First-principles data

Crystal; Space group; Case; Theory; Remark; Result; measured
cobalt iridium nickel silicide CoIrNiSi6; P3m1; -; OFR2; -; density of states within about 0.2 eV of the Fermi level 0.243 states/eV per atom; -
Ca4BiS2Cl; I4/mmm; -; WC; -; lowest optical phonon at the zone centre (negative if imaginary) 60.74 cm⁻¹; -
Li2CdSiSe4; Pmn2_1; -; PBEsol; doubtful; hole mass (harmonic mean over directions) 0.842 m_e; -
fcc Mo; -; -; EAM (force field); -; volume 17 Å³ per atom; Mo (Im-3m): volume 15.58 Å³/atom (diffraction)
cerium vanadium oxide CeVO4; I4_1/a; -; r2SCAN; doubtful: it includes the strain energy of another functional's geometry; energy of formation -3.2 eV per atom; -
intermetallic TiMnIrCu; P4_2/mmc; -; r2SCAN; doubtful; "density 10.83 g/cm³; mean distance to the nearest neighbour 2.661 Å; lattice constant a 3.892 Å; lattice constant c 7.260 Å; mean distance from the Cu site to its 8 nearest neighbours 2.661 Å"; -
In2Cu2Hf2Se5S; Pm; -3% uniaxial strain along [100]; HSE06; -; theoretical smallest direct gap 0.931 eV; -
ordered Mg0.5Hg0.25Zn0.25Te; Cm; -; LDA; -; mean electron mass 0.09 electron masses; -
intermetallic CrPt9Ag2; P4/mmm; spin-restricted; PBEsol; -; volume 15 Å³ per atom; -
LuCr2AlO6; R3; -; r2SCAN+rVV10; doubtful; hole mass (harmonic mean over directions) 4.942 m_e; -
intermetallic MnCo2PtNi4; P4/mmm; -; mBEEF; -; "density of states within about 0.2 eV of the Fermi level 0.661 states/eV per atom; spin polarisation near the Fermi level -47.89 %; largest spin moment on one atom 3.527 μB"; -
Ce2CN2O2; P-3m1; -; PBEsol; -; volume 15 Å³ per atom; -
ScBN2; P-6m2; at the lattice parameters of AlBN2; r2SCAN+rVV10; -; "mean distance to the nearest neighbour 1.736 Å; mean distance from the Sc site to its 3 nearest neighbours 1.821 Å"; -
C6H21GaN3P; Cc; -; rVV10; -; volume 9 Å³ per atom; -
intermetallic InCu2SnBi; C2/m; -; HSE06; -; density of states within about 0.2 eV of the Fermi level 0.317 states/eV per atom; -
Ca2Rh3Zn; R-3m; -; HSE06; doubtful: it includes the strain energy of another functional's geometry; energy of formation -0.5 eV per atom; -
RuRh3Al4; P4/mmm; -; PBEsol; -; density of states within about 0.2 eV of the Fermi level 0.180 states/eV per atom; -
η-AuSn4; Ccce; starting from the Aba2 structure; LAK; doubtful: it includes the strain energy of another functional's geometry; energy of formation 0.2 eV per atom; AuSn4 (η, PtSn4 type, Aea2): formation enthalpy -39.5 kJ/mol
calcium tin sulfide CaSn2S3; I4/mmm; -; PBEsol; -; energy of formation -1.0 eV per atom; -
C7H5IO2; P2_1; -; r2SCAN+rVV10+SOC; doubtful; hole mass (harmonic mean over directions) 1.847 m_e; -
ordered In0.5Sc0.5N; P-3m1; -; HSE06; doubtful: it includes the strain energy of another functional's geometry; energy of formation -0.9 eV per atom; -
UCo4Al; F-43m; -; rMS-RPBEl; -; volume 13 Å³ per atom; -
barium platinum mercury nitride Ba2PtHgN; P4/mmm; -; MACE-MPA-0 (machine-learned potential); -; energy of formation -0.5 eV per atom; -
intermetallic CrAl; P4/nmm; -; r2SCAN; -; "density of states within about 0.2 eV of the Fermi level 0.423 states/eV per atom; mean Fermi velocity 4.088 10⁵ m/s; shear modulus (Hill average) 117.7 GPa; Young's modulus (Hill average) 287.3 GPa; elastic constant C11 321.8 GPa; elastic constant C12 99.77 GPa"; -
ZrIr7; Fm-3m; -; PBEsol; -; bulk modulus 342 GPa; -
intermetallic Ti10Mn8FeNi; I4/mmm; -; r2SCAN; doubtful: the cells may be in different spin or electronic states, so their differences needn't come from the stated change; energy of formation -0.1 eV per atom; -
ZrSnSi2O8; I-4; -; r2SCAN; -; volume 10 Å³ per atom; -
intermetallic Ti2TaW6; C2/m; -; PBEsol; -; lowest optical phonon at the zone centre (negative if imaginary) 123.2 cm⁻¹; -
gold indium antimonide Au4InSb3; Cmmm; ε_biax = -0.75% in the (010) plane; PBEsol; -; "density of states within about 0.2 eV of the Fermi level 0.455 states/eV per atom; energy relative to the unstrained cell 1.598 meV/atom; mean in-plane stress, positive in tension -1.462 GPa"; -
intermetallic VFeCoNi; Pmmm; -; PBEsol; doubtful; volume 11 Å³ per atom; -
RuP; Pnma; at 8 GPa; r2SCAN; -; "lattice constant a 5.467 Å; lattice constant b 3.116 Å; lattice constant c 6.101 Å; density 8.439 g/cm³; mean distance to the nearest neighbour 2.322 Å; shortest distance from P to its first shell of neighbours 2.322 Å"; "RuP (Pnma) at ambient pressure: density 8.194 g/cm³ (x-ray); RuP (orthorhombic Pnma): a = 5.524, c = 6.128 Å (300 K, powder XRD, on the paper's own axes)"
intermetallic Fe6CoNi5; P2/m; -; MS1; -; "density of states within about 0.4 eV of the Fermi level 0.692 states/eV per atom; spin polarisation near the Fermi level -48.91 %; largest spin moment on one atom 2.765 μB"; -